Calculated properties

Compound & Symmetry & Theory & Average volume per atom [Å³/atom] & lab value \\
\hline
Hf$_9$PtRe$_3$Si & P6$_3$/mmc & DFT-LDA & 18.5 & - \\
F$_6$K$_2$RbSc & Fm$\bar{3}$m & DFT (r2SCAN) & 19.5 & - \\
strontium tetraborate (SrB$_4$O$_7$) & C2 & DFT (PBE) & 8.7 & SrB4O7 (Pmn21): volume = 8.37 Å³/atom (diffraction) \\
cubic perovskite lanthanum cobalt oxide & - & DFT (PBE) & 11.2 & volume = 11.15 Å³/atom (diffraction) \\
H$_6$PtRb$_2$ & Fm$\bar{3}$m & r2SCAN+rVV10 & 16.5 & - \\
CsGdGeS$_4$ & P2$_1$ & r2SCAN+rVV10 & 27.4 & - \\
F$_8$PdTi & C2 & r2SCAN+rVV10 & 12.1 & - \\
potassium trichloronickelate(II) (KNiCl$_3$) & Pm$\bar{3}$m & r2SCAN+U+rVV10 & 22.1 & KNiCl3 (P63cm): volume = 23.80 Å³/atom (diffraction) \\
ordered chalcopyrite zinc tin diphosphide & - & r2SCAN+rVV10 & 22.4 & - \\
InLaS$_3$ & Pnma & r2SCANh & 22.1 & - \\
Cs$_2$MoO$_6$Th & Fm$\bar{3}$m & DFT (r2SCAN) & 16.0 & - \\
F$_3$Rb & I4/mcm & PBE0 & 18.7 & - \\
Au$_2$Ca$_2$O$_5$ & P4$_2$/m & DFT (PBE) & 14.4 & - \\
F$_5$Mn$_2$OV & Pmn2$_1$ & r2SCAN+U & 12.5 & - \\
ilmenite-type calcium tin oxide & - & r2SCAN+rVV10 & 13.2 & volume = 13.29 Å³/atom (diffraction) \\
LuO$_8$Tl$_3$V$_2$ & P$\bar{3}$m1 & r2SCAN+rVV10 & 16.3 & - \\
AgCsF$_2$ & P3$_1$21 & DFT (r2SCAN) & 22.5 & - \\
Fe2RhP & I-4 & DFT (r2SCAN) & 12.5 & - \\
NaCaVO4 & Cmcm & DFT (r2SCAN) & 13.8 & volume = 13.80 Å³/atom (diffraction) \\
Y2Mn2GaGe3 & I-4m2 & DFT (r2SCAN) & 19.0 & - \\
Li$_6$Mn$_2$O$_5$ & C2 & DFT (r2SCAN) & 9.5 & - \\
PtSrTe & F$\bar{4}$3m & DFT (PBE) & 27.6 & - \\
CdCsSScSe$_2$ & Cmcm & r2SCAN+rVV10 & 27.9 & - \\
CsAuTe & Cmcm & DFT (PBE) & 45.9 & CsAuTe (Pmma): volume = 39.55 Å³/atom (diffraction) \\
BaZr(BO3)2 & R-3m & DFT (r2SCAN) & 13.1 & BaZr(BO3)2 (R3c): volume = 13.07 Å³/atom (diffraction) \\
Cl$_2$F$_4$O$_2$ & P1 & r2SCAN+rVV10 & 15.6 & - \\
Co$_2$FeO$_8$Sr$_3$ & Pmc2$_1$ & r2SCAN+U & 12.8 & - \\
Cu$_2$NaO$_4$Rb & P$\bar{1}$ & r2SCAN+rVV10 & 14.6 & - \\
CrCs$_2$F$_8$Fe & P$\bar{6}$2m & r2SCAN+rVV10 & 16.9 & - \\
Al$_2$ScZr$_5$ & I4/mmm & DFT (r2SCAN) & 21.0 & - \\
CuO$_3$V & Pnma & r2SCAN+rVV10 & 10.3 & - \\
BaClInO$_2$ & P4mm & r2SCAN+rVV10 & 20.9 & - \\